{"compound": "monoclinic BiAsO3", "space_group": "P21/m", "method": "HSE06", "volume [Å³/atom]": 15}
{"compound": "tetragonal Ge3SiS8", "space_group": "P-42m", "method": "r2SCAN+rVV10", "volume [Å³/atom]": 22}
{"compound": "triclinic Si16BC14N", "space_group": "P1", "method": "r2SCAN", "volume [Å³/atom]": 10}
{"compound": "rhombohedral Zr4Na3Se7", "space_group": "R3", "method": "r2SCAN", "volume [Å³/atom]": 22}
{"compound": "NaMgBr3", "space_group": "R-3", "method": "r2SCAN+rVV10", "volume [Å³/atom]": 27}
{"compound": "TiSnO3", "space_group": "R3m", "method": "r2SCAN+rVV10", "volume [Å³/atom]": 12}
{"compound": "Lu5TiPt6", "space_group": "Amm2", "method": "r2SCAN", "volume [Å³/atom]": 20}
{"compound": "cubic GaRhNbLi", "space_group": "F-43m", "method": "r2SCAN", "volume [Å³/atom]": 14}
{"compound": "Ta2B", "space_group": "I4/m", "experiment": "Ta2B (I4/mcm): volume = 13.56 Å³/atom (diffraction)", "method": "r2SCAN", "volume [Å³/atom]": 14}
{"compound": "K7Ba5Cu7O12", "space_group": "P-1", "method": "r2SCAN+U", "volume [Å³/atom]": 20}
{"compound": "Zr2O", "space_group": "Pnnm", "method": "r2SCAN", "volume [Å³/atom]": 16}
{"compound": "GaAl(BO3)2", "space_group": "P2/c", "method": "r2SCAN", "volume [Å³/atom]": 8}
{"compound": "rhombohedral FeCoLi2O4", "space_group": "R-3m", "method": "r2SCAN+U", "volume [Å³/atom]": 9}
{"compound": "rhombohedral NbTi4Li3O12", "space_group": "R3", "method": "r2SCAN", "volume [Å³/atom]": 10}
{"compound": "rhombohedral Al2GaAg2", "space_group": "R-3m", "method": "r2SCAN", "volume [Å³/atom]": 17}
{"compound": "tetragonal Sn5CdRh4NbSc4Li5", "space_group": "I-4", "method": "r2SCANh", "volume [Å³/atom]": 17}
{"compound": "trigonal V2B3N2F7", "space_group": "P312", "method": "r2SCAN+U+rVV10", "volume [Å³/atom]": 13}
{"compound": "cubic Hf3Ag4S8", "space_group": "P4332", "method": "r2SCAN", "volume [Å³/atom]": 21}
{"compound": "3R-tungsten(IV) sulfide", "space_group": "R3m", "experiment": "volume = 17.74 Å³/atom (diffraction)", "method": "rev-vdW-DF2", "volume [Å³/atom]": 18}
{"compound": "hexagonal LaHS", "space_group": "P-6m2", "method": "r2SCAN", "volume [Å³/atom]": 18}
{"compound": "Ti9Ge7", "space_group": "I-42m", "method": "r2SCAN", "volume [Å³/atom]": 16}
{"compound": "trigonal TaHfN", "space_group": "P3m1", "method": "r2SCAN", "volume [Å³/atom]": 14}
{"compound": "hexagonal HfRaSe3", "space_group": "P63/mmc", "method": "r2SCAN+rVV10", "volume [Å³/atom]": 29}
{"compound": "FeCo3Ni4", "space_group": "I4/mmm", "method": "r2SCAN", "volume [Å³/atom]": 11}